DFT results

monoclinic InSe [C2/m]; PET-MAD-S 1.6+D3(BJ) (machine-learned potential) (remark: without LO-TO splitting); maximum zone-center phonon frequency (no LO-TO splitting) 227 cm⁻¹; vs measured: InSe (gamma (layered), R3m): highest zone-centre phonon = 227 cm⁻¹ (Raman)
orthorhombic ordered Zr0.5Ti0.5O2 [Cmmm], +1.5% [010] uniaxial strain; rigid-ion Morse (force field); ΔE vs. the undeformed cell 4.053 meV per atom; σ (uniaxial, tension positive) 7.332 GPa
cubic Sr2PbSnO6 [Fm-3m]; hybrid DFT (HSE06); theoretical lowest direct band-gap energy E_dir 1.309 eV
rhombohedral Be3CdS3Se [R3m], with the lattice vectors of Be3ZnS3Se; r2SCANh; theoretical VBM–CBM gap 1.7 eV
orthorhombic TiNi3Al8 [C222]; PET-OMat-S (machine-learned potential); volume per atom 15 Å³/atom
tetragonal germania; RPBE (remark: doubtful: it includes the strain energy of another functional's geometry); enthalpy of formation -1.4 eV/atom; vs measured: formation enthalpy = -580.2 kJ/mol (crII, 298.15 K)
zinc-blende CdS [F-43m], +3% biaxial strain in the (111) plane; DFT-PBE; electron effective mass m* 0.11 mₑ; vs measured: unstrained CdS (wurtzite, P63mc): electron mass = 0.208 m_e
tetragonal HfZr2TiO8 [I-42m], biaxially strained by -3% in the (110) plane, cell otherwise fixed; DFT-PBEsol; nearest-neighbor distance averaged over all atoms 1.955 Å; shortest Hf–neighbor distance in the first coordination shell 2.100 Å; largest Hf–ligand distance in the first coordination shell 2.187 Å
Li2SbNbO6 [R-3], +1.5% uniaxial strain along [0001]; HSE06@PBE; theoretical VBM–CBM gap 4.7 eV
monoclinic ordered Ge2.5Si0.5N4 [Pm]; PET-MAD-S 1.6 (machine-learned potential); enthalpy of formation -0.4 eV/atom
wurtzite aluminum antimonide [P63mc], biaxially strained by +2.4% in the (0001) plane, cell otherwise fixed; DFT-PBEsol; nearest-neighbor distance averaged over all atoms 2.703 Å; shortest Sb–neighbor distance in the first coordination shell 2.703 Å; largest Sb–ligand distance in the first coordination shell 2.717 Å
tetragonal ScPb2TaO6 [P4/mmm], Pmmm prior to relaxation; DFT-PBEsol; volume per atom 13 Å³/atom
orthorhombic ZrPbSi2O8 [Pmmm], at a pressure of 10 GPa; DFT-PBE; lattice parameter a 2.994 Å; unit-cell parameter b 6.460 Å; unit-cell edge length c 6.574 Å; calculated density 6.303 g/cc; nearest-neighbor distance averaged over all atoms 1.887 Å; shortest Pb–neighbor distance in the first coordination shell 2.004 Å
rhombohedral K4PbCSe [R3m]; DFT (r2SCAN); theoretical lowest direct band-gap energy E_dir 1.146 eV
monoclinic SnGe13 [Cm], ε_biax = -3% in the (010) plane; DFT-PBE; largest Sn–ligand distance in the first coordination shell 2.607 Å; (010) out-of-plane strain 1.742 %
monoclinic Mg3Co2Ga7 [C2/c]; DFT-PBE; enthalpy of formation -0.2 eV/atom
tetragonal ordered In0.5Ga0.5Se [P4/mmm], ε_biax = +4.5% in the (001) plane; vdW-DF-cx (remark: doubtful); average Fermi velocity 7.534 10⁵ m/s; ΔE vs. the undeformed cell 22.52 meV per atom
copper tungsten sulfide, atomically thin sheet; DFT (r2SCAN); lattice parameter a 5.421 Å; nearest-neighbor distance averaged over all atoms 2.255 Å; out-of-plane distance between the outermost atoms 2.577 Å; shortest W–neighbor distance in the first coordination shell 2.233 Å; largest W–ligand distance in the first coordination shell 2.233 Å
monoclinic InGaAlN3 [Cm], Cm configuration, 57% heteroatomic pairs; HSE06@PBE; theoretical VBM–CBM gap 2.4 eV
orthorhombic Rb2SnO2 [P212121], ε_biax = -1% in the (001) plane; DFT-PBE; lowest optical phonon frequency at Γ (imaginary shown as negative) 28.34 cm⁻¹
trigonal YAlP2 [P3m1]; DFT-PBE; calculated density 2.855 g/cc; nearest-neighbor distance averaged over all atoms 2.467 Å; lattice parameter a 4.139 Å; unit-cell edge length c 6.972 Å; avg. NN distance at the Y site (4 neighbors) 2.672 Å
tetragonal LiLaTi2O6 [I-42m], at a pressure of 3 GPa; PET-OMat-S (machine-learned potential); volume per atom 11 Å³/atom
hexagonal WMoSe2Te2 [P-6m2]; LAK; theoretical lowest direct band-gap energy E_dir 0.443 eV
Y3TlZnP4 [P-43m]; HSE06@PBE; theoretical VBM–CBM gap 1.5 eV